First-principles data

DFT (r2SCAN) predicts that Cs2UO2Cl4 (space group C2/m) (remark: without LO-TO splitting) has a highest-frequency Γ mode without LO–TO splitting of 910 cm-1. When it is measured, the highest zone-centre phonon is 922 cm⁻¹ (infrared spectroscopy).